First-principles data

Ba₂Sb₂O₅ [P2₁/c, monoclinic]
functional: MACE-MPA-0+D3(BJ) (machine-learned potential)
mean atomic volume: 17.9 A^3/atom

cubic boron arsenide
functional: r2SCAN meta-GGA
mean atomic volume: 13.7 A^3/atom
experiment: volume 13.63 Å³/atom (diffraction)

SnO₂ (tin dioxide) [Pbca, orthorhombic], +0.5% biaxial strain in the (001) plane
functional: optPBE-vdW
mean atomic volume: 11.6 A^3/atom
experiment: unstrained SnO2 (P42/mnm): volume 11.91 Å³/atom (diffraction)

Ti₂V₃Mn [R3̄m, rhombohedral]
functional: HSE06 hybrid DFT
mean atomic volume: 13.9 A^3/atom

Mg₂GeSe₄ [Fd3̄m, cubic]
functional: rSCAN
mean atomic volume: 23.0 A^3/atom

SrPb₅Se₆ [C2/m, monoclinic], at 1.5 GPa
functional: DFT (PBEsol)
mean atomic volume: 28.0 A^3/atom

rhombohedral barium bismuthate, +1.6% uniaxial strain along [0001]
functional: M06-SX
mean atomic volume: 16.7 A^3/atom
experiment: unstrained BaBiO3 (R-3): volume 16.58 Å³/atom (diffraction)

Ta₂V₂CN [Pm, monoclinic]
functional: BLYP
mean atomic volume: 12.8 A^3/atom

HfPtCuIn [F4̄3m, cubic]
functional: DFT (PBEsol)
mean atomic volume: 16.6 A^3/atom

Ti₂SnO₆ [Ima2, orthorhombic]
functional: rigid-ion Morse (force field)
mean atomic volume: 17.5 A^3/atom

ordered W₀.₅Mo₀.₅S₂ [P6̄m2, hexagonal], -3% uniaxial strain along [11-20]
functional: BEEF-vdW
mean atomic volume: 19.1 A^3/atom

ordered Sr₀.₂₅Ba₀.₇₅S [P4/mmm, tetragonal]
functional: r2SCAN meta-GGA
mean atomic volume: 31.9 A^3/atom

Ag2O3 [Fdd2], +3% uniaxial strain along [001]
functional: r2SCAN meta-GGA
mean atomic volume: 12.7 A^3/atom
experiment: unstrained Ag2O3 (Fdd2): volume 12.36 Å³/atom (diffraction)

Cd₄SnGeO₈ [C2/m, monoclinic], +1.5% biaxial strain in the (010) plane
functional: r2SCAN meta-GGA
mean atomic volume: 13.5 A^3/atom

Cs₂AgAuTiS₄ [C222, orthorhombic], at 1.5 GPa
functional: PET-OMAD-S (machine-learned potential)
mean atomic volume: 25.2 A^3/atom

Au₄Si [Im3̄m, cubic]
functional: DFT (PBEsol)
mean atomic volume: 18.9 A^3/atom

HgSe (mercury selenide) [R3m, rhombohedral]
functional: HSE06 hybrid DFT
mean atomic volume: 29.5 A^3/atom
experiment: HgSe (F-43m): volume 28.15 Å³/atom (diffraction)

bct Si [I4/mmm], +0.75% uniaxial strain along [001]
functional: SCC-DFTB (tight binding)
mean atomic volume: 21.7 A^3/atom
experiment: unstrained Si (Fd-3m): volume 20.02 Å³/atom (diffraction)

ScZrGa [P4/nmm]
functional: HISS
mean atomic volume: 20.7 A^3/atom

BaSrAg2Te2F2 [P4mm]
functional: r2SCAN meta-GGA
mean atomic volume: 23.9 A^3/atom

Pd₂Ni₄Zn₅Cd [I4/mmm, tetragonal]
functional: DFT (PBEsol)
mean atomic volume: 12.7 A^3/atom

ordered HgS₀.₅Te₀.₅ [P4̄m2, tetragonal], +1% biaxial strain in the (001) plane
functional: SOGGA11-X
mean atomic volume: 31.5 A^3/atom

Ga₄NAs₃ [Cm, monoclinic]
functional: r2SCAN meta-GGA
mean atomic volume: 19.5 A^3/atom

Na3PS3 [R3m]
functional: r2SCAN meta-GGA
mean atomic volume: 21.8 A^3/atom

Rb2NaAgTiSe4 [C222], at 4 GPa
functional: r2SCAN meta-GGA
mean atomic volume: 27.2 A^3/atom

In₃Al₂N₃As₂ [R3m, rhombohedral], at 1.5 GPa
functional: PET-OMat-S (machine-learned potential)
mean atomic volume: 18.1 A^3/atom

BaSrZn₂SiSn [P3m1, trigonal]
functional: PET-MAD-S 1.6 (machine-learned potential)
mean atomic volume: 27.5 A^3/atom

CuAl2-type Ta₂Ni, -3% biaxial strain in the (001) plane
functional: EAM (force field)
mean atomic volume: 15.1 A^3/atom
experiment: unstrained Ta2Ni (I4/mcm): volume 15.69 Å³/atom (diffraction)

SrNiSn₃ [I4mm, tetragonal]
functional: MACE-MPA-0 (machine-learned potential)
mean atomic volume: 25.3 A^3/atom
experiment: volume 24.44 Å³/atom (diffraction)

LaScNi₂Sn₂ [P3̄m1, trigonal]
functional: HSE06 hybrid DFT
mean atomic volume: 20.9 A^3/atom

LiTlCl2 [Cmcm], -3% biaxial strain in the (010) plane
functional: DFT (PBEsol)
mean atomic volume: 24.1 A^3/atom

anhydrite (CaSO4) [Cmcm], -1.6% uniaxial strain along [100]
functional: r2SCAN meta-GGA
mean atomic volume: 12.6 A^3/atom
experiment: unstrained CaSO4 (Cmcm): volume 12.72 Å³/atom (diffraction)